First-principles data

Ba3La4O9 in R3 by SevenNet-l3i5 (machine-learned potential) → volume 20.1 Å³/atom
magnesium lanthanum manganese oxide (MgLa$_2$MnO$_6$) in R$\bar{3}$, No. 148 by DFT-PBEsol → volume 11.4 Å³/atom
NbNiSi in Pnma by DFT-r2SCAN → volume 13.4 Å³/atom
silicon dioxide in P6$_2$22, No. 180 by MACE-MPA-0 (machine-learned potential) → volume 14.0 Å³/atom [measured: volume 13.23 Å³/atom (diffraction)]